compound & case & experiment & theory & volume [Å³/atom] \\
\hline
hexagonal diamond (C) & +1% isotropic strain within the (0001) plane & unstrained C (P63/mmc): volume 5.66 Å³/atom (diffraction) & SCC-DFTB (tight binding) & 5.8 \\